Calculated properties

Measurements on CaCTeO5 (Pbca) find a volume of 12.92 Å³/atom (diffraction). When CaCTeO5 in Pbca is calculated with r2SCAN+rVV10, the V/N is 12.5 Å³/atom.
When Cl in dilute solid solution in Ti2NbC2 in C2/c is calculated with r2SCAN, the enthalpy of solution of Cl substituting for C is -0.04 eV, the enthalpy of solution of Cl substituting for C at the solubility limit is 2.76 eV and the volume change per Cl atom substituting for C is 8.1 Å3.
We ran r2SCAN, against HSE06's band edges on a Zn(i) center in α-SrAl2O4 and found that its donor transition level below the conduction band minimum is 2.03 eV and its depth ΔE of the deepest defect level from the closer of E_c and E_v is 2.03 eV.
When a neutral In vacancy in InNbO4 in P2/c (In-rich) is calculated with r2SCAN+rVV10, the energy of formation is 9.13 eV.
When Ag2GeO3 in P2_12_12_1 is calculated with HSE06, the weight fraction released as O2 in the first step is 4.8 %.
We ran B3LYP on SrMg7Hg8O16 in C2/m and found that its calculated band-gap energy is 3.76 eV.
We ran r2SCAN on La2YAs2 in R-3m and found that its largest local moment is 0.30 Bohr magnetons, its net magnetization is 0.00 T, its unsigned degree of spin polarisation at E_F is 0.00 % and its FM stabilisation energy against the most favourable competing order is -11 meV per magnetic atom.
We ran r2SCAN+rVV10 on CsSrH3 in Pm-3m and found that its V/N is 22.5 Å³/atom.